DFT results

compound; symmetry; case; observed; theory; remark; result
InGaO3; R3c, rhombohedral; under biaxial strain of +1.5% in the (11-20) plane; unstrained InGaO3 (P63/mmc): volume 11.42 Å³/atom (diffraction); PW91; -; volume 11.9 Å³/atom
Au4In3Sn; Pmm2, orthorhombic; under biaxial strain of +3% in the (010) plane; -; DFT-PBE; doubtful: the k-mesh, or the interpolation on it, may be too coarse; density of states within about 0.2 eV of the Fermi level 0.330 states/eV per atom
hexagonal GeSb4Te7; P-3m1; -2% biaxial strain in the (0001) plane; -; rev-vdW-DF2; -; strain normal to the (0001) plane 2.229 %
NaNbS2; P6_3/mmc, hexagonal; -; -; GW (G0W0@PBE); -; theoretical band gap 0.98 eV
Ni2Al5; I4/mmm; +1.2% uniaxial strain along [110]; -; MACE-MPA-0 (machine-learned potential); -; volume 14.0 Å³/atom
1T-PtSe2; P-3m1; -; -; DFT-r2SCAN; -; "density of states at the Fermi level 0.202 states/eV per atom; mean Fermi velocity 3.933 10⁵ m/s"
Cs2AgCr3F12; R-3m, rhombohedral; -; -; DFT-r2SCAN; -; largest spin moment on one atom 2.860 μB
Zr6FeTe2; P-62m; -3% biaxial strain in the (0001) plane; -; PET-OMat-S (machine-learned potential); -; "energy relative to the unstrained cell 14.90 meV/atom; mean in-plane stress, positive in tension -4.098 GPa"
MnP-type CrP; Pnma; +1.5% biaxial strain in the (001) plane; -; LDA (VWN); -; theoretical band gap 0.00 eV
HfTaSe4; -; free-standing 2D crystal; -; WC; -; density of states within about 0.2 eV of the Fermi level 0.363 states/eV per atom
B8N7P; Pm, monoclinic; -; -; PET-MAD-S 1.6 (machine-learned potential); without LO-TO splitting; highest zone-center phonon 1194 cm-1
BiSbS3; -; free-standing 2D crystal; -; PBE+D3(BJ); -; electron affinity 4.34 eV
PbCdO2; P4/nmm, tetragonal; cell parameters taken from PbGeO2; -; rev-vdW-DF2; -; "mean distance to the nearest neighbour 2.216 Å; mean distance from the Cd site to its 4 nearest neighbours 2.191 Å"
Ga2AlAs3; P3m1, trigonal; under biaxial strain of -1.5% in the (0001) plane; -; DFT-PBEsol; -; "lattice constant a 3.949 Å; lattice constant c 19.76 Å; density 4.866 g/cm³; mean distance to the nearest neighbour 2.431 Å; shortest distance from Al to its first shell of neighbours 2.431 Å; longest distance from Al to its first shell of neighbours 2.457 Å"
L12 Pt3Fe; Pm-3m, cubic; -; density 18.42 g/cm³ (isoferroplatinum, calculated from X-ray cell), a = 3.858 Å (AuCu3 I type (L1_2)); DFT-PBE; not the ground state; "density 17.84 g/cm³; mean distance to the nearest neighbour 2.763 Å; lattice constant a 3.908 Å; mean distance from the Fe site to its 12 nearest neighbours 2.763 Å"
T1-phase NaNbO3; Cmcm, orthorhombic; under biaxial strain of -4.5% in the (001) plane; -; DFT-PBEsol; -; "energy relative to the unstrained cell 46.00 meV/atom; mean in-plane stress, positive in tension -14.88 GPa"
Ti2W2RuCu3; I4mm; -; -; DFT-PBEsol; -; density of states within about 0.2 eV of the Fermi level 0.787 states/eV per atom
YSc2InN4; R-3m, rhombohedral; under biaxial strain of +1% in the (10-10) plane; -; WC; -; theoretical band gap 0.58 eV
Zn2SnGeN4; Pc; -; -; PET-OMat-S+D3(BJ) (machine-learned potential); -; bulk modulus 154 GPa
MgZnMnO4; Imma, orthorhombic; -; -; PBE+U; -; largest spin moment on one atom 3.160 μB
19H-SiC; P3m1, trigonal; +1.5% strain applied along the [0001] axis; -; MACE-MPA-0 (machine-learned potential); -; "energy relative to the unstrained cell 3.822 meV/atom; uniaxial stress, positive in tension 7.633 GPa"
Cd3Zn3Se2Te4; P3m1, trigonal; -; -; DFT-PBE; -; "density 5.416 g/cm³; mean distance to the nearest neighbour 2.651 Å; lattice constant a 4.422 Å; lattice constant c 21.76 Å; mean distance from the Zn site to its 4 nearest neighbours 2.658 Å"
Mo4S3Se5; Pm; -; -; GFN1-xTB (tight binding); doubtful: it relaxed to a cell whose proportions differ from the given one's by over 8%; hole mass (harmonic mean over directions) 1.185 m_e
ordered GeTe0.5Se0.5; -; free-standing 2D crystal, uniaxial strain ε_xx = -1%, x ∥ shortest lattice vector; -; rSCAN; doubtful; ionization potential 4.46 eV